DFT (PBEsol) run on MnFe6Ga (space group P-6m2) (remark: doubtful) finished: DOS within ~0.4 eV of EF = 1.027 states/eV per atom, degree of spin polarisation around EF = 1.51 %, highest spin moment of any atom = 2.490 μB
DFT (r2SCAN) run on BiAuPd₂ (space group Fm3̄m), Pb_Bi, site fraction 1/8 finished: DOS within ~0.4 eV of EF = 0.317 states/eV per atom
hybrid DFT (HSE06) run on Ti3Ta3Ge4 (space group C2), Si substituting for Ge (site 2 of 3), 1 in 12 finished: DOS within ~0.4 eV of EF = 0.273 states/eV per atom
WC run on AuCaBa₂ (space group P4mm), La_Ba (9-fold site), site fraction 1/16 finished: DOS within ~0.4 eV of EF = 0.947 states/eV per atom
MS-PBEl run on L12 Pd₃Fe finished: DOS within ~0.4 eV of EF = 0.814 states/eV per atom, degree of spin polarisation around EF = -42.45 %, highest spin moment of any atom = 3.456 μB; vs experimental value: ordered moment = 3 μB (for Fe, neutron diffraction)
HSE12s run on Li8NbO6 (space group R-3), N substituting for O, 8.33% N (remark: doubtful: the cells may differ in a second way, such as a distortion that only some of them made, so their differences needn't come from the stated change) finished: DOS within ~0.4 eV of EF = 0.090 states/eV per atom
optB88-vdW run on Pd₃MgSr₂Ge₄ (space group P4̄m2), neutral Mg_Ge (site 1 of 3), 30-atom host supercell finished: DOS within ~0.4 eV of EF = 0.469 states/eV per atom
mBEEF run on Sn₂GeSi₉ (space group P3m1), neutral Va_Si (site 3 of 9), 48-atom host supercell finished: DOS within ~0.4 eV of EF = 0.162 states/eV per atom
BEEF-vdW run on Sn₄Zn₄CaBa₃ (space group C2/m) finished: DOS within ~0.4 eV of EF = 0.338 states/eV per atom
SOGGA run on Ta3Nb3Mo2 (space group R-3m) finished: DOS within ~0.4 eV of EF = 1.085 states/eV per atom, energy relative to the composition-weighted average of Ta₃Mo₅ and Ta₃Nb₅ in their Im3̄m forms = 14.82 meV atom⁻¹
hybrid DFT (HSE06) run on RuMoTi₂ (space group P4/mmm), neutral Mo_Ti, 32-atom host supercell finished: DOS within ~0.4 eV of EF = 0.639 states/eV per atom
DFT (PBEsol) run on MgLaSn (space group P31m), neutral Sn interstitial, 27-atom cell finished: DOS within ~0.4 eV of EF = 0.574 states/eV per atom
r2SCAN+SOC run on Sc10Ga3Bi3 (space group P-62m) finished: DOS within ~0.4 eV of EF = 0.694 states/eV per atom
DFT (PBEsol) run on InCuAu₂ (space group I4̄m2), Pb_In, site fraction 1/9 finished: DOS within ~0.4 eV of EF = 0.288 states/eV per atom
AM05 run on CuAl2-type NiTa₂, Pt_Ni, site fraction 1/8 finished: DOS within ~0.4 eV of EF = 0.910 states/eV per atom
v2-sregTM run on Zn₄Cu₄Au (space group I4/mmm) finished: DOS within ~0.4 eV of EF = 0.273 states/eV per atom
hybrid DFT (HSE06) run on La₄Si₃ (space group I4̄3d), neutral Nᵢ, 28-atom host supercell finished: DOS within ~0.4 eV of EF = 0.367 states/eV per atom
DFT (LDA) run on Al₇Mg₂Ca₃ (space group C2/m) finished: DOS within ~0.4 eV of EF = 0.413 states/eV per atom
rev-vdW-DF2 run on PbPd₂La₂ (space group P4/mbm) finished: DOS within ~0.4 eV of EF = 0.611 states/eV per atom
DFT (r2SCAN) run on UOTe (uranium oxytelluride) (space group P4/nmm), N_O, site fraction 1/8 (remark: doubtful: the cells may be in different spin or electronic states, so their differences needn't come from the stated change) finished: DOS within ~0.4 eV of EF = 0.568 states/eV per atom, degree of spin polarisation around EF = 86.05 %
hybrid DFT (HSE06) run on Ge3Si6C (space group Imm2) (remark: doubtful: the average over energy may be far from the value at the Fermi level itself, and can even change the other way) finished: DOS within ~0.4 eV of EF = 0.025 states/eV per atom
HSEsol run on Al₅Ni₄Ru (space group P4/m) finished: DOS within ~0.4 eV of EF = 0.335 states/eV per atom
TM run on Mg4ScSe5 (space group I4/mmm) finished: DOS within ~0.4 eV of EF = 0.233 states/eV per atom
DFT (PBEsol) run on NiCaSi₃ (space group I4mm), neutral Va_Si (5-fold site), 25-atom host supercell finished: DOS within ~0.4 eV of EF = 0.294 states/eV per atom
DFT (r2SCAN) run on Ag9Zn2Ga (space group P4/mmm), neutral Zn-on-Ag antisite (site 4 of 4), 24-atom cell finished: DOS within ~0.4 eV of EF = 0.275 states/eV per atom
DFT (PBEsol) run on Al₂Cu₄NiTi (space group Pmmm), Ge_Al (next to 2 Al, 8 Cu and 2 Ti), 12.5% Ge-doped, +1% (010) epitaxial strain ({100} in tetragonal indexing) finished: DOS within ~0.4 eV of EF = 0.576 states/eV per atom
hybrid DFT (HSE06) run on AlGa₄Ir (space group I4/mcm) finished: DOS within ~0.4 eV of EF = 0.276 states/eV per atom, Hill shear modulus = 41.82 GPa, isotropic Young's modulus in the Voigt–Reuss–Hill (VRH) scheme = 111.4 GPa, elastic stiffness c11 = 173.3 GPa, elastic stiffness c12 = 51.47 GPa, elastic stiffness c13 = 75.58 GPa
OFR2 run on Ag₃Y₃Cd₄Mg₂ (space group Imm2) finished: DOS within ~0.4 eV of EF = 0.419 states/eV per atom, energy relative to the composition-weighted average of Mg₂YAg and Cd₂YAg in their F4̄3m forms = 13.34 meV atom⁻¹
LDA (VWN) run on HfZr5Ru4 (space group P4/mmm), Pt substituting for Ru (site 1 of 2), 25% Pt finished: DOS within ~0.4 eV of EF = 0.733 states/eV per atom
DFT (r2SCAN) run on Y₅CaSe₆ (space group C2/m) finished: DOS within ~0.4 eV of EF = 0.425 states/eV per atom
SG4 run on Cu₃Ti₃O (space group Fd3̄m), Ga_Cu (6-fold site), site fraction 1/12 finished: DOS within ~0.4 eV of EF = 0.905 states/eV per atom
rVV10 run on GeTe₂ (germanium ditelluride) (space group P3̄m1) finished: DOS within ~0.4 eV of EF = 0.664 states/eV per atom